DFT results

Q: What does r2SCAN+U give for the silver manganese iron oxide AgMnFeO₄ [#10]?
A: The theoretical bandgap energy is 1.07 eV.

Task: estimate the DFT-r2SCAN result for the strontium calcium copper oxide SrCaCu₂O₄ [#123].
Answer: crystal density 5.35 g/cm³, ΔE vs. competing phases 8 meV per atom and E_coh 4.85 eV/atom

Q: What does DFT-HSE06 give for NiTeS [P21]?
A: The theoretical bandgap energy is 0.49 eV.

Q: What does r2SCAN+U give for the calcium iron oxide Ca₃Fe₂O₅ [#5] (remark: the magnetic order is undecided)?
A: The total magnetic moment per atom is 0.00 Bohr magnetons per atom.

Q: What does DD-r2SCANH with spin-orbit coupling give for the barium strontium chloride Ba₂SrCl₆ [#189]?
A: The E_g^dir − E_g (DD-r2SCANH) is 0.00 eV.

Q: What does DFT-r2SCAN give for CsRbZnBrCl3 [Pnma]?
A: The volume per atom is 33.0 Å3/atom.

Task: estimate the r2SCAN+rVV10 result for Pb₃Te₂Se [#44].
Answer: heat of formation -0.53 eV/atom

Task: estimate the DFT-PBE result for CsGeSbS₄ [#4].
Answer: heat of formation -0.62 eV/atom

Q: What does derived from the RPA on formation and cohesion (on PBEsol's orbitals) give for CuBe3S4 [P-4m2]?
A: The ΔE_f per S atom (RPA) is -1.97 eV.

Task: estimate the r2SCAN+rVV10 result for the Pr-Ti-Bi compound Pr₃TiBi₅ [#193].
Answer: heat of formation -0.87 eV/atom

Task: estimate the DFT-r2SCAN result for the Li-La-Lu-Sn compound Li₂LaLuSn₂ [#164].
Answer: bulk modulus B_0 54 GPa

Task: estimate the DFT-r2SCAN result for the barium zinc germanide BaZnGe [#62].
Answer: total magnetic moment per atom 0.00 Bohr magnetons per atom

Q: What does DFT-r2SCAN give for CmVO₄ [#141]?
A: The theoretical lowest direct bandgap is 2.69 eV.

Q: What does r2SCAN+D4 give for 4H-AgI [P63mc]?
A: The volume per atom is 32.4 Å3/atom.
Experimentally, AgI (P6mm) has a volume of 34.45 Å³/atom (diffraction).

Q: What does r2SCAN+rVV10 give for the Eu-Cu-Sn compound EuCuSn [#194]?
A: The crystal density is 7.67 g/cm³, the ΔE vs. competing phases is 53 meV per atom, the E_coh is 3.84 eV/atom and the electronic DOS g(E_F) is 1.19 per eV per atom.

Task: estimate the r2SCAN+rVV10 result for the rubidium tin chloride RbSnCl₃ [#62].
Answer: crystal density 3.29 g/cm³, ΔE vs. competing phases 33 meV per atom and E_coh 3.30 eV/atom